K2PbCdCl6 (P4/mmm) by DFT-PBEsol -> lowest zone-center optical phonon frequency (negative if imaginary) -62.96 cm-1
gadolinium oxybromide (P4/nmm) by PBE+D3(BJ) -> lowest zone-center optical phonon frequency (negative if imaginary) 78.01 cm-1
rock-salt scandium antimonide, +2% uniaxial deformation along [001], cell otherwise fixed by SevenNet-0 (machine-learned potential) -> lowest zone-center optical phonon frequency (negative if imaginary) 118.5 cm-1
anatase hafnium oxide by DFT (r2SCAN) -> lowest zone-center optical phonon frequency (negative if imaginary) 120.6 cm-1
WMo (Cmmm), under biaxial strain of +1.6% in the (100) plane by DFT (r2SCAN) -> lowest zone-center optical phonon frequency (negative if imaginary) 140.3 cm-1
WC-type vanadium nitride by DFT-PBEsol -> lowest zone-center optical phonon frequency (negative if imaginary) 577.2 cm-1
HfTa3Si4 (Pm) by PET-MAD-S 1.6 (machine-learned potential) -> lowest zone-center optical phonon frequency (negative if imaginary) 112.1 cm-1
high tridymite (silica), uniaxial strain ∥ [0001]: +1.6% by non-SCC DFTB (tight binding) -> lowest zone-center optical phonon frequency (negative if imaginary) -105.4 cm-1
Mg3ZnO4 (C2/m) by rigid-ion Morse (force field) -> lowest zone-center optical phonon frequency (negative if imaginary) 171.8 cm-1
3C-silicon carbide (F-43m), uniaxial strain ∥ [110]: +3% by DFT-PBEsol -> lowest zone-center optical phonon frequency (negative if imaginary) 753.3 cm-1, mean electronic dielectric constant ε_∞ 7.119, zero-frequency electronic refractive index (directional average) 2.668 [experimental value: unstrained SiC (3C (beta, cubic zinc blende), F-43m): electronic permittivity = 6.49 (visible/NIR optical measurements); unstrained SiC (β, F-43m): refractive index = 2.63 (at 589 nm)]
TaNbC2 (P4/mmm), uniaxial strain ∥ [110]: -0.75% by PET-OMat-S (machine-learned potential) -> lowest zone-center optical phonon frequency (negative if imaginary) 164.8 cm-1
YGaAlN3 (Cm), uniaxial strain ∥ [100]: -1.5% by DFT-PBE -> lowest zone-center optical phonon frequency (negative if imaginary) 132.8 cm-1, mean electronic dielectric constant ε_∞ 5.844, zero-frequency electronic refractive index (directional average) 2.417
InGaAlSb3 (P3m1) by DFT-PBE -> lowest zone-center optical phonon frequency (negative if imaginary) 38.86 cm-1
GeSiC2 (P63mc), at the lattice parameters of TiSiC2 by DFT-PBE -> lowest zone-center optical phonon frequency (negative if imaginary) 125.4 cm-1, mean electronic dielectric constant ε_∞ 7.744, zero-frequency electronic refractive index (directional average) 2.783, linear birefringence (e-ray index minus o-ray index) 0.027
HfZrS4 (P-3m1), uniaxial strain ∥ [1-100]: -0.8% by PBE+D3(BJ) -> lowest zone-center optical phonon frequency (negative if imaginary) 29.77 cm-1, mean electronic dielectric constant ε_∞ 9.710, zero-frequency electronic refractive index (directional average) 3.116
MgTe3 (P-421m) by DFT-PBEsol -> lowest zone-center optical phonon frequency (negative if imaginary) 30.12 cm-1
Ga6Sb5As (P3m1) by MACE-MPA-0 (machine-learned potential) -> lowest zone-center optical phonon frequency (negative if imaginary) 28.66 cm-1
moncheite (platinum ditelluride) by r2SCAN+rVV10 -> lowest zone-center optical phonon frequency (negative if imaginary) 105.3 cm-1
NaLiSe (F-43m) by DFT-PBE -> lowest zone-center optical phonon frequency (negative if imaginary) 186.3 cm-1, mean electronic dielectric constant ε_∞ 4.064
MnFeCo3Ni3 (P-4m2) by SevenNet-0 (machine-learned potential) -> lowest zone-center optical phonon frequency (negative if imaginary) 84.62 cm-1
Ba3Zr2S4Te3 (I4mm) by PET-OMAD-S (machine-learned potential) -> lowest zone-center optical phonon frequency (negative if imaginary) 22.29 cm-1
Ba2Zr2N3F3 (P4mm) by PET-MAD-S 1.6 (machine-learned potential) -> lowest zone-center optical phonon frequency (negative if imaginary) 61.16 cm-1
NbRuIrCo (Pmmm) by MACE-MPA-0 (machine-learned potential) -> lowest zone-center optical phonon frequency (negative if imaginary) 108.2 cm-1
TiWO5 (I4mm) by PET-OMAD-S+D3(BJ) (machine-learned potential) -> lowest zone-center optical phonon frequency (negative if imaginary) -188.0 cm-1
La2ScVO6 (P4/mmm) by PET-OMat-S (machine-learned potential) -> lowest zone-center optical phonon frequency (negative if imaginary) -135.0 cm-1
GaAlAsSb (R3m) by DFT-PBE -> lowest zone-center optical phonon frequency (negative if imaginary) 52.16 cm-1
Ge7Si (P3m1), -2.25% uniaxial deformation along [11-20], cell otherwise fixed by Tersoff (force field) -> lowest zone-center optical phonon frequency (negative if imaginary) 75.03 cm-1
In3GaP4 (P-4m2), under biaxial strain of -1.6% in the (001) plane by GFN1-xTB (tight binding) -> lowest zone-center optical phonon frequency (negative if imaginary) 49.83 cm-1
rutile magnesium fluoride, uniaxial strain ∥ [100]: -4.5% by SevenNet-0 (machine-learned potential) -> lowest zone-center optical phonon frequency (negative if imaginary) 95.23 cm-1
damiaoite (PtIn2), at a pressure of 4 GPa by DFT-PBEsol -> lowest zone-center optical phonon frequency (negative if imaginary) 149.1 cm-1
HfZrO3Se (Pmm2) by DFT-PBEsol -> lowest zone-center optical phonon frequency (negative if imaginary) 53.16 cm-1
Al2TeSe (R3m) by PBE+D3(BJ) -> lowest zone-center optical phonon frequency (negative if imaginary) 54.42 cm-1